First-principles data

Measurements on unstrained CaCl2 (deformed rutile, Pnnm) find a static permittivity of 10.5. We ran GGA-PBEsol on calcium dichloride [#225] (sheared by +1.12% between the [110] and [001] axes) and found that its static ε_r is 10. When Zn3MgO4 [#156] (+1.5% uniaxial deformation along [0001]) is calculated with GGA-PBEsol (remark: doubtful), the static ε_r is 9. When WMoSe4 [P-6m2] (on the lattice of WMoS4) is calculated with PBE+D3(BJ) (remark: doubtful), the static ε_r is 16. When beta-silver aluminium oxide (biaxial ε_∥ = -1.2%, (010) plane) is calculated with GGA-PBEsol (remark: doubtful), the static ε_r is 9. Experimentally, ZnSe (F-43m) has a static permittivity of 9.12 (300 K). We ran GGA-PBE on wurtzite ZnSe [P63mc] (remark: doubtful) and found that its static ε_r is 10. We ran GGA-PBEsol on Ta2Se5 [#59] (remark: doubtful) and found that its static ε_r is 17. When ZnCdMgS3 [#156] is calculated with GGA-PBEsol, the static ε_r is 9. Experiment gives unstrained BN (cubic) a static permittivity of 7.1 (polycrystal, 298 K, hot-pressed compact of crystallites, infrared reflectivity oscillator analysis). We ran PBE+D3(BJ) on w-BN [P63mc] (+0.5% uniaxial strain along [0001]) and found that its static ε_r is 7. Experimentally, GaP (F-43m) has a static permittivity of 11.11. We ran GGA-PBEsol on hexagonal gallium monophosphide (remark: doubtful) and found that its static ε_r is 12. We ran GGA-PBEsol on sodium orthothioborate [#15] (sheared by +1.5% between the [001] and [010] axes) and found that its static ε_r is 13. We ran GGA-PBEsol on MgCdTe2 [I-42d] and found that its static ε_r is 10. When LuCsS2 [#166] is calculated with GGA-PBE, the static ε_r is 13. When Zr3HfO8 [#111] (biaxial ε_∥ = -1%, (110) plane) is calculated with GGA-PBEsol, the static ε_r is 51. When Ca3SiS [#156] is calculated with GGA-PBEsol (remark: doubtful), the static ε_r is 21. We ran GGA-PBE on rutile ZnF2 [P42/mnm] and found that its static ε_r is 9. We ran GGA-PBE on Al2YN3 [#164] and found that its static ε_r is 39.